Benchmark for Ta4BTe8 (Pbam)

### Volume
| source | value | notes |
|---|---|---|
| r²SCAN | 27.69 Å³/atom | calculated |
| r2SCAN+rVV10 | 26.29 Å³/atom | calculated |
| measured | 25.30 Å³/atom | diffraction |